Simulation summary

* SrPb3Po4 (space group #221): LAK theoretical minimum direct energy gap 0.801 eV
* Ag2ZnSiSe2Te2 (space group #5), uniaxially strained by +2% along [100]: B3PW91 theoretical minimum direct energy gap 1.483 eV
* Sc2O3 (space group Pbca): HSE06 theoretical minimum direct energy gap 5.822 eV; vs measured: Sc2O3 (Ia-3): band gap = 6.3 eV
* wurtzite cadmium selenide, uniaxially strained by -2.4% along [1-100]: DD-r²SCANH theoretical minimum direct energy gap 1.854 eV; vs measured: unstrained CdSe (hexagonal, P63mc): band gap = 1.74 eV
* Rb2AuBr7 (space group #139): evGW0@PBEsol theoretical minimum direct energy gap 3.112 eV
* YTaNi2Sn2 (space group #160): GW (G0W0 from PBE) theoretical minimum direct energy gap 1.178 eV
* Y2Zr2O7 (space group Fd-3m), +3.6% uniaxial strain along [001]: MVS theoretical minimum direct energy gap 3.549 eV
* Ga4Te2SeS (space group R3m): B1WC theoretical minimum direct energy gap 1.274 eV
* CsLiZrF6 (space group P312), -1.5% biaxial strain in the (0001) plane: DSH theoretical minimum direct energy gap 13.00 eV
* MgAg2SiSe4 (space group I-42m): CAM-B3LYP theoretical minimum direct energy gap 4.433 eV
* In3Al2P2Sb3 (space group #160): r²SCAN50 theoretical minimum direct energy gap 2.352 eV
* triclinic CaGe2O5: LC-ωPBE theoretical minimum direct energy gap 10.37 eV
* chloranil (C6Cl4O2), +1.5% (001) biaxial strain, out-of-plane dimension fixed: GW (G0W0 from r²SCAN) theoretical minimum direct energy gap 4.337 eV
* BaSiCl6 (space group Fm-3m): PBEsol theoretical minimum direct energy gap 2.933 eV
* CH3Cl3Sn (space group #62), at a pressure of 2 GPa: HSE06+D3(BJ) theoretical minimum direct energy gap 4.995 eV
* BiSbSe2Te (space group P3m1), on the lattice of InSbSe2Te: evGW0@r²SCAN theoretical minimum direct energy gap 0.716 eV; vs measured: unstrained BiSbSe2Te (tetradymite solid solution, R-3m): band gap = 0.3 eV (77 K, scanning tunneling spectroscopy)
* PbZn5Se2Te4 (space group #156), lattice parameters set to HgZn5Se2Te4 values: PBEsol0 theoretical minimum direct energy gap 2.284 eV
* Au2AlGaSSe3 (space group #1), lattice parameters set to Ag2AlGaSSe3 values: M06-HF theoretical minimum direct energy gap 7.731 eV
* MgGa2GeO6 (space group #146), lattice parameters set to MgGa2SnO6 values: rSCAN theoretical minimum direct energy gap 3.194 eV
* β-quartz silica, uniaxially strained by +1.2% along [0001]: HSE06 theoretical minimum direct energy gap 7.637 eV, elastic strain energy 0.671 meV atom⁻¹, uniaxial stress σ (positive in tension) 1.327 GPa; vs measured: unstrained SiO2 (P42/mnm): optical gap = 8.75 eV (single crystal, 290 K, optical absorption threshold)
* Li2TaNbO6 (space group R3): HSE06 theoretical minimum direct energy gap 5.198 eV
* LaFCl2 (space group R3m), at 8 GPa: r²SCAN+D3(BJ) (remark: doubtful: two programs disagree under rev-vdW-DF2) theoretical minimum direct energy gap 4.859 eV
* C4H20B4Cl2N2O6 (space group #2), at a pressure of 2 GPa: r²SCAN+D3(BJ) theoretical minimum direct energy gap 4.289 eV
* BaLuAgS3 (space group #63): r²SCAN+D4 theoretical minimum direct energy gap 2.188 eV
* BaGa2P2O7 (space group #155), lattice parameters set to BaGa2B2O7 values: N12 (remark: doubtful: a control may not isolate what it is meant to, or may not be quite as described) theoretical minimum direct energy gap 4.273 eV
* MgCdZn2O4 (space group #160), +1% biaxial strain parallel to (11-20): PBEsol theoretical minimum direct energy gap 0.300 eV
* CH2ClI (space group #33): HSE06+D3(BJ) theoretical minimum direct energy gap 4.651 eV, direction-averaged hole mass mh (harmonic mean) 2.612 m_e
* ordered Si0.5Ge0.4Sn0.1 (space group #44), uniaxially strained by +1.2% along [001]: HSE06 theoretical minimum direct energy gap 0.721 eV, elastic strain energy 1.097 meV atom⁻¹, uniaxial stress σ (positive in tension) 1.375 GPa
* ScTiO3 (space group Pmn21): HSE06 theoretical minimum direct energy gap 1.012 eV
* Rb2HgSnSe4 (space group I-42m): HSE06 theoretical minimum direct energy gap 2.448 eV, direction-averaged hole mass mh (harmonic mean) 0.774 m_e
* aluminum sulfide (space group #109): BLYP theoretical minimum direct energy gap 3.375 eV; vs measured: Al2S3 (P61): band gap = 4.1 eV
* SnCl2 (space group Pnma), on the lattice of SnBr2: GW (G0W0 from LDA) theoretical minimum direct energy gap 4.383 eV; vs measured: unstrained SnCl2 (Pnma): band gap = 3.9 eV